{"compound": "Nb2Ru3In", "space_group": "P4/mmm", "method": "r2SCAN", "NN Nb–Ru separation [Å]": 2.68, "NN Ru–In separation [Å]": 2.83}
{"compound": "La3YSe6", "space_group": "Pnnm", "method": "r2SCAN+rVV10", "volume per atom [Å^3/atom]": 27}
{"compound": "beta-OsP4", "method": "r2SCAN shifted to the HSE06 gap", "RI (long-wavelength limit)": 3.65, "ε_inf": 13.4, "n(589 nm)": 4.14, "birefringence Δn at long wavelengths": 0.124, "birefringence at 589 nm": 0.215, "lowest photon energy with direct absorption coefficient α_dir ≥ 1 μm⁻¹ [eV]": 2.30}
{"compound": "GaGe2Sb", "space_group": "I-42d, no. 122", "method": "HSE06", "calculated direct band gap [eV]": 0.41, "bandgap calculated with spin–orbit coupling (SOC) [eV]": 0.27, "calculated direct gap Eg,dir with spin-orbit coupling included [eV]": 0.27}
{"compound": "K2AgZnBr5", "space_group": "Cmc2_1, no. 36", "method": "r2SCAN+rVV10", "NN Zn–Br separation [Å]": 2.40, "NN Ag–Br separation [Å]": 2.69, "NN K–Br separation [Å]": 3.19}
{"compound": "U2Pd2In", "space_group": "P4/mbm, no. 127", "method": "r2SCAN", "magnitude of the spin contribution to the uranium magnetic moment in the presence of SOC [μ_B]": 2.18}
{"compound": "SrAg2As2", "space_group": "I4/mmm, no. 139", "method": "r2SCAN", "g(EF) [per eV per atom]": 0.36}
{"compound": "Ti6BAs2", "space_group": "P-62m, no. 189", "method": "r2SCAN", "zz component of the B electric-field-gradient tensor in its principal axis system [×10²¹ V/m²]": -0.77, "B-site field-gradient asymmetry parameter": 0.00, "unsigned quadrupole coupling constant (QCC) of B [MHz]": 0.756, "max. NQR freq. (B) [MHz]": 0.378, "zz component of the As electric-field-gradient tensor in its principal axis system [×10²¹ V/m²]": 0.76, "As-site field-gradient asymmetry parameter": 0.00}
{"compound": "Rh2Ir9Pt", "space_group": "P4/mmm, no. 123", "method": "r2SCAN", "g(EF) [per eV per atom]": 1.07}
{"compound": "Al", "space_group": "Pm-3n, no. 223", "experiment": "Al (Fm-3m): volume 16.41 Å³/atom (diffraction)", "method": "r2SCAN", "volume per atom [Å^3/atom]": 16}
{"compound": "Y2Sc3Ru2", "space_group": "C2/m, no. 12", "method": "r2SCAN", "elastic shear modulus [GPa]": 27.0, "Young's modulus [GPa]": 72.2, "Poisson ratio": 0.34, "ρ [g/cm^3]": 5.39, "bulk modulus −V(∂P/∂V) [GPa]": 73.5, "A^U": 0.93}
{"compound": "La3Cu4Ga2", "space_group": "C2/m, no. 12", "method": "r2SCAN", "ΔHf [eV atom⁻¹]": -0.4}